- Ta₂NbPO₁₀ (#6): PET-OMat-S (machine-learned potential) volume per atom 13 Å³ per atom
- Li8VO6 (R-3), +2.25% biaxial strain in the (0001) plane: DFT (PBEsol) (remark: doubtful) electron spin polarization in an energy window around EF 99.70 %
- ordered In₀.₅Al₀.₅N (#33), +2% strain applied along the [010] axis: DFT-LDA conduction-band effective mass 0.21 m₀
- GeSiO4 (P21/c), +0.5% uniaxial strain along [100]: DFT (PBE) volume per atom 9 Å³ per atom
- Sr3LaTa3O12 (R3m): SevenNet-0 (machine-learned potential) volume per atom 14 Å³ per atom
- NbCu₂ (#181): DFT (PBE) volume per atom 14 Å³ per atom
- Al2PAs (Cm): DFT (PBEsol) calculated density 3.066 g/cm³, mean nearest-neighbor separation 2.392 Å, a 13.07 Å, b 3.944 Å, cell parameter along the c axis 6.825 Å, β (conventional cell) 100.1 deg
- ZrMoO₄ (#4), uniaxial ε_[001] = +4.5%, ε⊥ = 0: DFT (PBE) DOS within ~0.4 eV of EF 0.411 states/eV per atom
- NbCoAl₂ (#119): PET-OMat-S (machine-learned potential) bulk modulus B 144 GPa
- Ca₄ScNbSe₈ (#12): PET-MAD-S 1.6 (machine-learned potential) arithmetic mean of the Voigt and Reuss shear moduli 19.04 GPa, Hill-averaged Young's modulus 50.60 GPa
- CuBiS2 (Pnma), +3% uniaxial strain along [100]: DFT (PBE) a 6.483 Å, b 3.950 Å, cell parameter along the c axis 14.28 Å, calculated density 6.113 g/cm³, mean nearest-neighbor separation 2.402 Å, shortest Bi–neighbor distance in the first coordination shell 2.618 Å; vs observed: CuBiS2 (Pnma): a = 6.134, b = 3.911, c = 14.548 Å (diffraction, on the paper's own axes); unstrained CuBiS2 (emplectite, Pnma): density = 6.38 g/cm³ (298 K)
- BiSbTe₃ (#26): PBE+D3(BJ) d_max from Sb to its first coordination shell 3.252 Å